crystal & space group & case & functional & remark & result & experimental value \\
\hline
zinc-blende SiGe(110) surface & #216 & H-passivated thin film, t = 5.9 Å & LDA & - & ionization potential 4.83 eV & - \\
rhombohedral copper chromium disulfide (CuCrS2) & #160 & - & HSE06 & - & largest single-site spin moment (m_max) 3.115 μB & ordered moment = 2.37 μB (for Cr, by neutron diffraction) \\
tetragonal Hf6ZrInN8 & #139 & neutral Hf-site vacancy (VHf), calculated in a cell of 32 atoms & PBEsol & - & DOS near E_F (about ±0.4 eV) 0.245 states/eV per atom & - \\
cubic FeCoAl2 & #225 & - & PBE & - & volume 11.7 Å³ per atom & - \\
Hf4TiS10 & C2/m & sheet, 2 layers & LDA & - & hole effective mass (harmonic mean over directions) 0.223 m0 & - \\
tetragonal EuSrO2 & #123 & - & PBE & - & avg. Fermi velocity v_F 1.124 10⁵ m/s; largest single-site spin moment (m_max) 6.609 μB & - \\
trigonal Ba3Si6N4O9 & #143 & neutral O-site vacancy (VO) (site 1 of 3), calculated in a cell of 44 atoms & PBEsol & - & calculated largest gap near E_F 4.287 eV; calculated energy gap between occupied and unoccupied states 4.287 eV & - \\
monoclinic AgInSn(010) surface & #8 & thickness t = 4.3 Å & PBE & - & calculated band-gap energy 0.00 eV & - \\
tetragonal Nb2Rh5Cu2Al5 & #99 & Sn dopant on an Al site (SnAl) (site 4 of 5), 10% Sn substitution & PBE & doubtful: the average over energy may be far from the value at the Fermi level itself, and can even change the other way & DOS near E_F (about ±0.4 eV) 0.439 states/eV per atom & - \\
monoclinic Sc3InN4 & #12 & Al dopant on an In site (AlIn), 1 of 4 replaced & PET-MAD-S 1.6 (machine-learned potential) & - & substitution energy -2.40 eV & - \\
LaMnSi2 & Cmcm & - & PBE & - & DOS near E_F (about ±0.2 eV) 0.405 states/eV per atom; DOS spin polarization near E_F -16.79 %; largest single-site spin moment (m_max) 1.951 μB & ordered moment = 2.07 μB (for Mn, give or take 0.19, at 2 K, by neutron diffraction, on a powder) \\
MgZr & R-3m & (11-20) surface, 9.1 Å film & optB88-vdW & - & DOS near E_F (about ±0.2 eV) 0.893 states/eV per atom & - \\
WSeTe & - & neutral Te-site vacancy (VTe) in a sheet, relative to the pure elements, supercell of 36 atoms & PBEsol & doubtful: it includes the strain energy of another functional's geometry & ΔE_f 2.31 eV & - \\
hexagonal LaCu2(11-20) surface & #191 & thickness t = 8.5 Å & PBEsol & - & mean nearest-neighbour distance 2.624 Å; separation of the film's two opposite outermost atomic planes 6.295 Å; shortest interatomic distance d_min 2.423 Å & - \\
trigonal Ge3C & #156 & neutral Ge-site vacancy (VGe) (site 6 of 6), 32-site supercell, μ_Ge at the Ge-rich limit & PBEsol & doubtful: a label or description may not fit the structure that was computed & ΔE_f -0.45 eV & - \\
Ti2SeS & Imm2 & - & r²SCAN & - & avg. Fermi velocity v_F 2.336 10⁵ m/s & - \\
monoclinic In3PAsSb(010) surface & #8 & thickness t = 6.6 Å & r²SCAN & - & electron affinity χ 4.42 eV & - \\
RuIr2NiAl4 & Pmmm & - & PBE & - & volume 13.3 Å³ per atom & - \\
MgAg2 & Immm & - & PET-OMAD-S (machine-learned potential) & - & E_form -0.18 eV/atom & - \\
trigonal InGaAs2(11-20) surface & #156 & thickness t = 8.3 Å & r²SCAN & - & electron affinity χ 3.81 eV & - \\
cubic Ti4Co4Sb3As & #215 & - & MACE-MPA-0+D3(BJ) (machine-learned potential) & - & shear modulus (VRH average) 83.22 GPa; Young's modulus E in the Hill approximation 218.1 GPa; Γ-point frequency of the computational cell's topmost phonon branch 295.9 cm⁻¹; alloy formation enthalpy from the F-43m parent compounds TiCoSb and TiCoAs 6.181 meV/atom; ν (Hill average) 0.310; longitudinal sound velocity v_l (polycrystalline) 6.348 km s⁻¹ & - \\
rhombohedral AsSbSe2Te & #160 & freestanding sheet, 1L & PBE+D3(BJ) & doubtful & electron affinity χ 4.61 eV & - \\
rhombohedral Al2NP(11-20) surface & #160 & thickness t = 5.2 Å & PBEsol & - & mean nearest-neighbour distance 1.970 Å; separation of the film's two opposite outermost atomic planes 4.314 Å; shortest interatomic distance d_min 1.810 Å & - \\
YSc2N3 & P-3m1 & (10-10) surface, 11.3 Å film & PBEsol & - & mean nearest-neighbour distance 2.134 Å; separation of the film's two opposite outermost atomic planes 9.774 Å; shortest interatomic distance d_min 1.987 Å & - \\